{"formula": "Mg24Zn4CrV3O32", "sg": "P4/mmm", "xc": "r²SCAN+U", "bulk modulus [GPa]": 171}
{"formula": "anatase titanium dioxide", "case": "Heᵢ", "xc": "DFT (r2SCAN)", "binding energy of one added He atom [eV]": -1.16, "volume that one added He atom takes up [Å³]": 2.6, "change of the cell's net moment with one He atom added [μB]": 0.00}
{"formula": "In₂TlMo₃Nb₃B₆", "sg": "Immm", "xc": "r²SCAN+rVV10", "mean surface energy of the equilibrium shape [J/m²]": 0.68, "share of the equilibrium shape on its main form of face [%]": 80, "flatness of the equilibrium shape": 7.41, "elongation of the equilibrium shape": 1.15, "sphericity of the equilibrium shape": 0.50, "formation energy of a 5 nm particle [eV per atom]": -0.387}
{"formula": "Zr₄N₅H", "sg": "I4", "xc": "DFT (r2SCAN)", "net magnetic moment [μB/atom]": 0.00}
{"formula": "Al₄NiFe₃", "sg": "P4/mmm", "case": "(103) slab", "xc": "DFT (r2SCAN)", "surface energy [J/m2]": 1.76}
{"formula": "CuZn2ScO4", "sg": "P-3m1", "xc": "r²SCAN, Reuss's bound at 300 K", "Reuss bulk modulus at 300 K by r2SCAN [GPa]": 144.9}
{"formula": "Fe₃BaSi₃", "sg": "P6₃/m", "xc": "DFT (r2SCAN)", "shear modulus [GPa]": 18, "Young's modulus [GPa]": 47}
{"formula": "CrNa₂Ge₈Te₁₁", "sg": "P1", "case": "(010) slab", "xc": "DFT (r2SCAN)", "surface energy [J/m2]": 0.23}
{"formula": "Ni₅Ta", "sg": "Cmmm", "xc": "DFT (r2SCAN)", "calculated band gap [eV]": 0.00}
{"formula": "Magnéli phase V₆O₁₁", "xc": "r²SCAN+U", "volume [Å³/atom]": 10.1, "lab value": "volume = 10.00 Å³/atom (diffraction)"}
{"formula": "Be₂Au₄O₈H₃F₃", "sg": "P2₁/m", "xc": "r²SCAN+rVV10", "formation energy [eV/atom]": -1.22}
{"formula": "Pt₉Cr₂Mg", "sg": "Cmmm", "xc": "DFT (r2SCAN)", "volume [Å³/atom]": 14.9}
{"formula": "PbSc2O4", "sg": "Pnma", "xc": "DFT (r2SCAN)", "bulk modulus [GPa]": 151}
{"formula": "Ir₃Cr", "sg": "Pm3̄m", "case": "(111) slab", "xc": "DFT (r2SCAN)", "remark": "on (111), nearest to Cr and Ir", "barrier to splitting adsorbed H2O in r2SCAN [eV]": 0.63, "transition-state energy for splitting H2O in r2SCAN [eV]": -0.08, "energy of H2O's fragments side by side in r2SCAN [eV]": -0.83}
{"formula": "Al₂Be₁₃Si₁₃P₂₈", "sg": "P1", "case": "(001) slab", "xc": "DFT (r2SCAN)", "remark": "may be polar", "surface energy [J/m2]": 1.20}
{"formula": "Nb₂N₃", "sg": "Ia3̄", "xc": "DFT (r2SCAN)", "shear modulus [GPa]": 84, "Young's modulus [GPa]": 227}
{"formula": "Sn₆Cu₃Ir₈Zr₇Sc₃Li₄Sb₄", "sg": "Pm", "xc": "DFT (r2SCAN)", "energy above competing phases [meV/atom]": 44}
{"formula": "Sr₃GeO₆", "sg": "Cmc2₁", "xc": "r²SCAN+rVV10", "net magnetic moment [μB/atom]": 0.00}
{"formula": "Au₂PbO₄", "sg": "I4₁/a", "case": "(301) slab", "xc": "DFT (r2SCAN)", "remark": "may be polar", "surface energy [J/m2]": 1.07}
{"formula": "HgCd3Se8", "sg": "R-3", "case": "interstitial H", "xc": "the study of a defect (r²SCAN+rVV10, against HSE06's band edges)", "defect's formation energy in mid-gap, under the growth that favours it [eV]": 1.11}
{"formula": "LiY7Ni7TiF40", "sg": "P1", "xc": "hybrid DFT (HSE06)", "calculated band gap [eV]": 4.21}
{"formula": "AlW₄C₃", "sg": "P6₃/mmc", "xc": "DFT (r2SCAN)", "shear modulus [GPa]": 190, "Young's modulus [GPa]": 472}
{"formula": "Rh₄Ni₆Ac₅B₁₀C₅", "sg": "I4/mmm", "xc": "DFT (r2SCAN)", "density [g/cm³]": 8.93, "energy above competing phases [meV/atom]": 34, "cohesive energy [eV/atom]": 6.03, "states at Fermi level [per eV per atom]": 0.22}
{"formula": "TiSn2O4", "sg": "P42/mbc", "xc": "r²SCAN+rVV10", "formation energy [eV/atom]": -2.26}